crystal; space group; system; method; computed bandgap energy [eV]; measured
monoclinic InGaO3; C2/m; (100) surface, 19.0 Å film; PBEsol; 1.76; bulk InGaO3 (β-Ga2O3 type, C2/m): band gap 3.3 eV (approximate)
PtS2; P-3m1; sheet, 2 layers; HSE06; 1.38; PtS2 (P-3m1): optical gap 1.6 eV (nanostructure, 1 layer)
SiGe(11-20); No. 166; 7.9 Å layer with hydrogen surface passivation; HSE06@PBE; 1.81; Si0.5Ge0.5 (alloy, amorphous): optical gap 1.43 eV (film, hydrogenated a-Si,Ge:H, about 50 at.% Ge, magnetron sputtered, Tauc plot)
WSeTe; P-3m1; -; rev-vdW-DF2; 0.62; -
scheelite-type VLuO4; -; -; PBEsol; 2.50; VLuO4 (I41/amd): band gap 3.8 eV (single crystal)
α-PbO; -; -; HSE06@PBE; 2.01; band gap 1.8 eV (tetragonal alpha-PbO (litharge), single crystal, reflectivity)
titanium molybdenum silicide (TiMoSi2); No. 31; (100) slab, 5.9 Å slab; WC; 0.00; -
B19 PtMo(100); -; 4.5 Å slab; PBEsol; 0.00; -
HgCdSSe; No. 156; -; PBE+D3(BJ); 0.00; -
tungsten oxide (WO2); No. 194; 2D sheet, 2L; rev-vdW-DF2; 1.23; -
yttrium protactinium oxide (YPaO4); No. 141; (110) slab, 3.8 Å slab; r2SCAN; 3.42; -
hafnium zirconium tantalum selenide (HfZrTa2Se8); -; 2D sheet; r2SCAN; 0.00; -